First-principles data

[LDA] KNa₂YCl₆ (space group R3, rhombohedral) (remark: doubtful): hole mass (harmonic mean over directions) = 5.157 m_e
[HSE06] Ba4TiRuO8 (space group Cmmm), on the lattice of Sr4TiRuO8: magnetic moment = 0.14 μB/atom
[PBEsol] MnCo4In3 (space group R-3m), +1.5% biaxial strain in the (0001) plane: density of states within about 0.2 eV of the Fermi level = 0.752 states/eV per atom, spin polarisation near the Fermi level = 12.81 %, largest spin moment on one atom = 3.236 μB, energy relative to the unstrained cell = 6.045 meV/atom, mean in-plane stress, positive in tension = 4.642 GPa
[PET-OMat-S (machine-learned potential)] Mn₂TiS₄ (space group Cm, monoclinic): bulk modulus = 42 GPa
[MACE-MPA-0 (machine-learned potential)] Hf₄ZrVN₄ (space group Cm, monoclinic): shear modulus (Hill average) = 91.23 GPa, Young's modulus (Hill average) = 236.4 GPa, Poisson's ratio (Hill average) = 0.296, longitudinal speed of sound in a polycrystal = 5.292 km/s, transverse speed of sound in a polycrystal = 2.850 km/s, elastic Debye temperature = 398.0 K
[LDA] W₂Mo₂CrN₅ (space group P3m1, trigonal), +1.5% strain applied along the [0001] axis: density of states within about 0.2 eV of the Fermi level = 0.657 states/eV per atom
[LDA] Ni₃Cd (space group I4/mmm, tetragonal): calculated band gap = 0.00 eV
[HISS] HfAgSi₂ (space group P4/nmm, tetragonal): volume = 16.5 Å³/atom
[PET-OMAD-S (machine-learned potential)] SrMgCr₂O₈ (space group I4̄m2, tetragonal): lowest optical phonon at the zone centre (negative if imaginary) = -109.2 cm⁻¹
[PBEsol] MnFe₂SiGe (space group Pm, monoclinic): density of states within about 0.4 eV of the Fermi level = 0.931 states/eV per atom, spin polarisation near the Fermi level = -24.06 %, largest spin moment on one atom = 2.448 μB, energy relative to the P2/m order = 0.204 meV/atom
[PBEsol] Ag₄InGa (space group Cmcm, orthorhombic), -1.5% equibiaxial strain in (100): volume = 17.2 Å³/atom
[r2SCAN] Zr₂Co₂Li (space group Immm, orthorhombic), -1% strain applied along the [010] axis (remark: doubtful: the average over energy may be far from the value at the Fermi level itself, and can even change the other way): density of states within about 0.2 eV of the Fermi level = 0.778 states/eV per atom
[r2SCAN] CsPF₄ (space group C2, monoclinic): density = 3.219 g/cm³, mean distance to the nearest neighbour = 1.916 Å, lattice constant a = 8.654 Å, lattice constant b = 5.088 Å, lattice constant c = 6.297 Å, β of the conventional cell = 116.8 °
[LDA] Ti4MoGeSi2 (space group Cmmm): density of states within about 0.4 eV of the Fermi level = 0.746 states/eV per atom
[SCAN] B2 RuGa (space group Pm3̄m, cubic), -0.75% equibiaxial strain in (001): density of states within about 0.2 eV of the Fermi level = 0.803 states/eV per atom, mean Fermi velocity = 5.281 10⁵ m/s, energy relative to the unstrained cell = 1.217 meV/atom, mean in-plane stress, positive in tension = -2.580 GPa
[rev-vdW-DF2] Mg2Zn2S3Te (space group Pmmm): volume = 19.0 Å³/atom
[PBEsol] trirutile copper(II) tantalate, -3% strain applied along the [110] axis: largest spin moment on one atom = 0.673 μB, energy relative to the unstrained cell = 8.414 meV/atom, uniaxial stress, positive in tension = -7.382 GPa
[r2SCAN] BiVCl₆ (space group R3̄, rhombohedral): volume = 25.1 Å³/atom
[HSE06] antiferrodistortive strontium titanate: volume = 11.8 Å³/atom [measured: volume 11.84 Å³/atom (diffraction)]
[MACE-MPA-0 (machine-learned potential)] MoCu3 (space group P63/mmc): volume = 13.1 Å³/atom
[PET-OMat-S (machine-learned potential)] TiNi₂Si₃ (space group R3m, rhombohedral) (remark: without LO-TO splitting): highest zone-center phonon = 360 cm-1
[r2SCAN] Ta₂MoCo₈Ni (space group P3m1, trigonal): density of states within about 0.4 eV of the Fermi level = 1.080 states/eV per atom, spin polarisation near the Fermi level = -23.76 %, largest spin moment on one atom = 1.800 μB
[PET-OMat-S (machine-learned potential)] Al₃Y₃AgCuZn (space group P6̄, hexagonal): volume = 20.3 Å³/atom
[optB88-vdW] LaYSbAs (space group R3m, rhombohedral): density of states within about 0.2 eV of the Fermi level = 0.143 states/eV per atom
[PBEsol] ZrCo2Al (space group Fm-3m): magnetic moment = 0.24 μB/atom [measured: saturation moment per atom 0.152 μB (L2_1)]
[GW (G0W0 from PBE)] C₈H₈N₂O₂ (space group C2/c, monoclinic), 3 GPa: calculated band gap = 3.72 eV
[LDA] SnMo₃S₇Te (space group P3m1, trigonal), shear strain of +1.5% between the [11̄00] and [0001] directions: calculated band gap = 0.00 eV
[WC] YRu (space group Pm3̄m, cubic), -0.75% strain applied along the [111] axis: density of states within about 0.2 eV of the Fermi level = 0.884 states/eV per atom, mean Fermi velocity = 5.469 10⁵ m/s, energy relative to the unstrained cell = 0.357 meV/atom, uniaxial stress, positive in tension = -0.889 GPa
[r²SCAN+rVV10] Mo2Al3 (space group I4/mmm): volume = 15.2 Å³/atom
[PBEsol] In₈N₃As₄Bi (space group P3m1, trigonal): calculated band gap = 0.00 eV
[r2SCAN] Sc₂TaFe (space group Imm2, orthorhombic): lattice constant a = 3.174 Å, lattice constant b = 4.777 Å, lattice constant c = 9.549 Å, density = 7.494 g/cm³, mean distance to the nearest neighbour = 2.591 Å
[TASK] Mg₄Sn₃ (space group Immm, orthorhombic), shear strain of +3.6% between the [100] and [010] directions: density of states within about 0.2 eV of the Fermi level = 0.321 states/eV per atom